Simulation summary

According to DFT (PBEsol), bcc molybdenum(110) (slab thickness = 15.5 Å) has a work function φ of 4.66 eV. As measured, it has a work function of 4.95 eV ((110) face).
According to DFT (PBEsol), the (110) surface of CdZnTe2 [I-42d] (6.7 Å film) has an E_vac − E_CBM of 3.67 eV.
At the DFT (PBE) level, Ga6NbTa(010) [C2/m] (slab thickness = 9.6 Å) shows a γ_surf of 1.43 J m-2.
At the DFT (PBEsol) level, neutral magnesium on the lithium site (MgLi) (site 1 of 5) in Li4Mg2SiSn [Cmm2] (32 atoms/cell) shows a computed HOMO-LUMO gap of 0.000 eV.
At the SevenNet-0 (machine-learned potential) level, Ta substituting for W (next to 4 Se, 2 Te and 2 W) in W3MoSe4Te4 [Pm] (1 in 6) (remark: doubtful: it includes the strain energy of another functional's geometry) shows a substitution energy of -0.85 eV.
At the DFT (PBEsol) level, Ga3PAsSb [P3m1] shows a cell volume per atom of 23.7 A^3/atom.
At the SevenNet-0 (machine-learned potential) level, a carbon-for-nitrogen substitution (CN) (3-fold site) in GaSr6N5 [P6_3/mcm] (1-in-10 replacement) shows a substitution energy of 2.57 eV.
At the SevenNet-0 (machine-learned potential) level, the (11-20) surface of YLuO3 [P3m1] (5.4 Å film) shows a γ_surf of 1.50 J m-2.
According to DFT (PBEsol), a (110) film of IrCoAl2 (about 8 Å thick, with Ag for the outermost Al) has a work function φ of 4.91 eV.
According to r2SCAN+rVV10, Y substituting for Zn (site 5 of 6) in CdZn3O4 [Cm] (1 in 12) has a substitution energy of -4.22 eV.
According to DFT (PBEsol), SnPd2Ge [Pmn2_1] (remark: doubtful: it includes the strain energy of another functional's geometry) has a ΔE_f of -0.45 eV atom⁻¹.
At the r2SCAN meta-GGA level, a neutral Te vacancy in Zn2TeSe [P-4m2] (32-atom cell, from the pure elements) shows a formation energy of 3.16 eV.